{"compound": "3R-silver aluminium oxide", "method": "HSE06 hybrid DFT", "atomic volume [Å³/atom]": 11.0, "experiment": "AgAlO2 (P63/mmc): volume 11.09 Å³/atom (diffraction)"}
{"compound": "SrPd2Ag3", "space_group": "P6/mmm, #191", "method": "r2SCAN meta-GGA", "bulk modulus [GPa]": 89}